DFT results

Calculations on a sheet of SnGeSe4 (C2/c) (2 layers) with r²SCAN+D3(BJ) yield a cleavage energy Ecl of 0.34 J m-2.

With r2SCAN meta-GGA, we obtain for a CrRu3(100) slab (Imm2) (6.7-Å-thick slab) (remark: doubtful) a mean nearest-neighbour distance of 2.566 Å.

Calculations on Ga3Ni2RhZr3 (P-62m) with DFT (PBEsol) yield a calculated energy band gap of 0.00 eV.

Calculations on a neutral vacancy on the iron sublattice in Fe2Ni9Ta (P4/mmm) (48 atoms per supercell, pure elements as reference) with MACE-MPA-0 (machine-learned potential) yield an energy of formation of 1.49 eV.

With DFT (PBEsol), we obtain for a slab cut parallel to the (10-10) plane of Ca3GaIn2Mg3 (about 14 Å thick, orientation given in the ordered crystal's axes, with lithium in place of the outermost calcium) (remark: doubtful) a density of states within about 0.2 eV of the Fermi energy of 0.482 states/eV per atom.

Calculations on a BiLuO3(11-20) slab (R3c) (11.8-Å-thick slab) with r2SCAN meta-GGA yield a calculated direct band gap of 2.979 eV.

With HSE06 hybrid DFT, we obtain for NaIO3 (Pnma) a cell parameter a of 6.448 Å, a lattice constant b of 8.190 Å, a lattice constant c of 5.773 Å, a crystallographic density Dx of 4.311 g/cm³, a mean nearest-neighbour distance of 1.920 Å and a shortest interatomic distance of 1.795 Å. In the lab, it shows a = 6.395, b = 8.128, c = 5.75 Å (diffraction, on the paper's own axes) and a density of 4.4 g/cm³ (orthorhombic).

Calculations on Br12Cs4PbSn3 (I4/m) with r2SCAN meta-GGA yield an electron effective mass of 0.18 m₀.

Calculations on a neutral Rh-on-Si antisite in MgRh2Si (P4/mmm) (32-atom cell, from the pure elements) with PET-OMat-S (machine-learned potential) yield an energy of formation of 2.51 eV.

Calculations on a neutral Ni vacancy (12-fold site) in ZrNi5As (P4/mmm) (28-atom cell) with r2SCAN meta-GGA yield an average outward movement of the atoms coordinating the defect site of -0.001 Å and a max. displacement of host atoms of 0.069 Å.

With r²SCAN+rVV10, we obtain for a neutral F vacancy in MgCrF6 (P312) (24-atom cell) a total spin moment ms of the cell of 7 Bohr magnetons and a maximum local spin moment of 2.195 Bohr magnetons.

With LAK, we obtain for Zr2Ru3NiSi2Ge (Amm2) (remark: doubtful: it includes the strain energy of another functional's geometry) an E_f of -0.61 eV/atom.

Calculations on a nanosheet of Al2Mg2S3Te2 (P-3m1) (2-layer) with rev-vdW-DF2 yield a VBM depth below vacuum of 5.44 eV.

With PBEsol+DMFT, we obtain for a Ga6RhSr2(10-10) slab (P-3m1) (5.2-Å-thick slab) a largest persistent d-electron local moment in the paramagnet of 0.000 Bohr magnetons, a largest unscreened (instantaneous) d-shell local moment of 1.138 Bohr magnetons and a quasiparticle mass enhancement factor m*/mb of 1.007.

Calculations on a neutral vacancy on the aluminum sublattice in Al2HfSc9 (P4/mmm) (24 atoms per supercell, pure elements as reference) with DFT (PBEsol) yield an energy of formation of 3.38 eV.

Calculations on ZnHfN2 (I-42d) with MACE-MPA-0 (machine-learned potential) yield an E_f of -0.96 eV/atom.

With PET-OMat-S (machine-learned potential), we obtain for a neutral In vacancy (site 6 of 7) in In7NP3As3 (Imm2) (28-atom cell, from the pure elements) an energy of formation of 3.84 eV.

With r²SCAN+D3(BJ), we obtain for a nanosheet of ScSe2 (P-1) (3-layer) a directional harmonic mean hole mass ⟨1/mh*⟩⁻¹ of 1.157 m₀.

Calculations on a neutral Y-on-Sc antisite (site 3 of 5) in YSc5InN7 (Cm) (28-atom cell, from the pure elements) with r2SCAN meta-GGA yield an energy of formation of 0.69 eV.

Calculations on a phosphorus-on-oxygen substitution in Br2OSr2 (Ibam) (1 out of 6) with DSH (remark: doubtful) yield a calculated largest gap near EF of 2.898 eV.

With N12, we obtain for a CoMoTaTi(110) slab (F-43m) (8.7-Å-thick slab) (remark: doubtful: it includes the strain energy of another functional's geometry) a γ_surf of 2.73 J m-2.

With r²SCAN+SOC, we obtain for Sc4SnSe2S (Imma) (remark: doubtful: it includes the strain energy of another functional's geometry) an enthalpy of mixing ΔH_mix from the Cmmm end members Sc4SnSe3 and Sc4SnS3 of 18.72 meV atom⁻¹.

With SCAN, we obtain for Pd2Cd3In3 (Amm2) (remark: doubtful: it includes the strain energy of another functional's geometry) an enthalpy of mixing ΔH_mix from the Cmcm end members PdIn3 and PdCd3 of -5.008 meV atom⁻¹.

With RS-DDH, we obtain for a neutral Cu vacancy in LiCuAl2Se4 (I-42m) (32-atom cell) (remark: doubtful) a total spin moment ms of the cell of 1 Bohr magnetons.

With r2SCAN meta-GGA, we obtain for ZrCuGe (Pnma) a cell parameter a of 6.561 Å, a lattice constant b of 3.995 Å and a lattice constant c of 7.377 Å.

Calculations on Ba3SrFe2O9 (P-3m1) with DFT (PBEsol) (remark: not the ground state) yield a maximum local spin moment of 2.170 Bohr magnetons.

Calculations on an As2CdSn2(11-20) slab (R-3m) (6.1-Å-thick slab) with r2SCAN meta-GGA yield an electron affinity of 4.09 eV.

Calculations on Lu substituting for Y in LaYOs4 (F-43m) (1 in 4) with AM05 (remark: doubtful: it includes the strain energy of another functional's geometry) yield a ΔE_sub of -0.03 eV.

Calculations on a S3SnSr(11-20) slab (R-3) (10.2-Å-thick slab) with r2SCAN meta-GGA yield a γ_surf of 0.39 J m-2.

Calculations on SiU3 (I4/mcm) with r2SCAN meta-GGA yield a density of states within about 0.4 eV of the Fermi energy of 1.898 states/eV per atom.

Calculations on Pt5PdTe6S6 (Cm) with HSE06+D3(BJ) yield a calculated energy band gap of 0.00 eV.

Calculations on an Au8Ni(001) slab (I4/mmm) (4.0-Å-thick slab) with DFT (PBEsol) yield a spin polarization P close to the Fermi level of -53.79 % and a maximum local spin moment of 0.504 Bohr magnetons.